DFT results

YP2O6F (space group Imma)
functional: r²SCAN
formation energy: -2.97 eV/atom

VO(OH)2 (vanadyl hydroxide) (space group Amm2)
functional: r2SCAN+rVV10
formation energy: -1.86 eV/atom

FrHg2 intermetallic (space group Imma)
functional: r²SCAN
formation energy: -0.27 eV/atom

AlTi4N5 (space group I4/mmm)
functional: r²SCAN
formation energy: -1.79 eV/atom

LaCu2Al2 intermetallic (space group I4/mmm)
functional: PBEsol
formation energy: -0.38 eV/atom

BaSbTe3F (space group P4/nmm)
functional: r2SCAN+rVV10
formation energy: -1.35 eV/atom

barium tin telluride BaSn4Te5 (space group I4/m)
functional: r2SCAN+rVV10
formation energy: -0.60 eV/atom

sodium nickel arsenide Na2NiAs2 (space group Cmcm)
functional: r²SCAN
formation energy: -0.47 eV/atom

rubidium palladium sulfide Rb2Pd3S4 (space group Fddd)
functional: HSE06
formation energy: -0.89 eV/atom

calcium mercury nitride Ca2HgN (space group P63/mmc)
functional: r2SCAN+rVV10
formation energy: -0.83 eV/atom

Li2Be(CN2)2 (space group I-42d)
functional: HSE06
formation energy: -0.61 eV/atom

Lu4Se3S (space group Pm-3m)
functional: r²SCAN
formation energy: -1.81 eV/atom

ZnSO4 (zinc sulphate) (space group I-4)
functional: r²SCAN
formation energy: -1.55 eV/atom
lab value: ZnSO4 (orthorhombic, Pnma): formation enthalpy = -980 kJ/mol

sodium copper hydride Na2CuH4 (space group I4/mmm)
functional: r²SCAN
formation energy: -0.10 eV/atom

Tl5Te2Br (space group I4/mcm)
functional: PBEsol
formation energy: -0.38 eV/atom
lab value: formation enthalpy = -344.5 kJ/mol (298 K, EMF)

LiZr2Te2S (space group R-3m)
functional: HSE06
formation energy: -1.34 eV/atom

rubidium vanadium chloride RbVCl6 (space group R-3)
functional: r2SCAN+rVV10
formation energy: -1.56 eV/atom

potassium aluminum telluride KAlTe2 (space group I4/mcm)
functional: r2SCAN+rVV10
formation energy: -0.95 eV/atom

Cs3Nb(O2)4 (space group I-42m)
functional: r²SCAN
formation energy: -1.54 eV/atom

LaBiO2Se (space group Cmcm)
functional: r2SCAN+rVV10
formation energy: -2.30 eV/atom

Nb2BS (space group P63/mmc)
functional: r²SCAN
formation energy: -1.02 eV/atom

potassium silver selenide KAgSe (space group P63/mmc)
functional: r²SCAN
formation energy: -0.82 eV/atom

β-indium monoselenide
functional: vdW-DF3-opt2
formation energy: -0.48 eV/atom
lab value: InSe (phase not stated): formation enthalpy = -28 kcal/mol (298 K)

Sc2Zr2MoTc7 intermetallic (space group Pmmm)
functional: r²SCAN
formation energy: -0.22 eV/atom

RbHSe (rubidium hydrogen selenide) (space group Pmc21)
functional: r2SCAN+rVV10
formation energy: -0.84 eV/atom

demicheleite-(Cl) (BiSCl) (space group Pnma)
functional: rev-vdW-DF2
formation energy: -0.77 eV/atom
lab value: formation enthalpy = -0.7169 eV/atom (powder, 298 K, decomposition pressure measurements)

Ba4Sb4I3 (space group I4/mmm)
functional: optB86b-vdW
formation energy: -1.23 eV/atom

strontium calcium iodide SrCa2I6 (space group P-31m)
functional: r2SCAN+rVV10
formation energy: -1.85 eV/atom

SmSF (space group P4/nmm)
functional: r²SCAN
formation energy: -3.38 eV/atom

calcium platinum phosphide CaPt3P (space group P4mm)
functional: r²SCAN
formation energy: -0.97 eV/atom

lead cobalt tantalum oxide Pb2CoTaO6 (space group Fm-3m)
functional: r2SCAN+U
formation energy: -1.92 eV/atom

magnesium zinc arsenide Mg2ZnAs2 (space group I-42d)
functional: r2SCAN+rVV10
formation energy: -0.56 eV/atom